spinel Ni2GeO4
functional: r2SCAN
largest site-resolved magnetic moment: 1.65 Bohr magnetons
μ0M: 0.00 T
lowest energy among non-FM spin configurations, referenced to FM: -5 meV per magnetic atom
experiment: ordered moment = 2.2 μB (cubic, for Ni, 4.2 K)

CoPd3 (#221)
functional: PBE
largest site-resolved magnetic moment: 2.09 Bohr magnetons
μ0M: 0.62 T
absolute value of the spin polarization at EF: 72 %
lowest energy among non-FM spin configurations, referenced to FM: 36.5 meV per magnetic atom
experiment: CoPd3 (alloy, Fm-3m): ordered moment = 2 μB (for Co, neutron diffuse scattering); CoPd3 (phase not stated): saturation moment per atom = 0.85 μB (extrapolated to 0 K and infinite field, magnetic induction)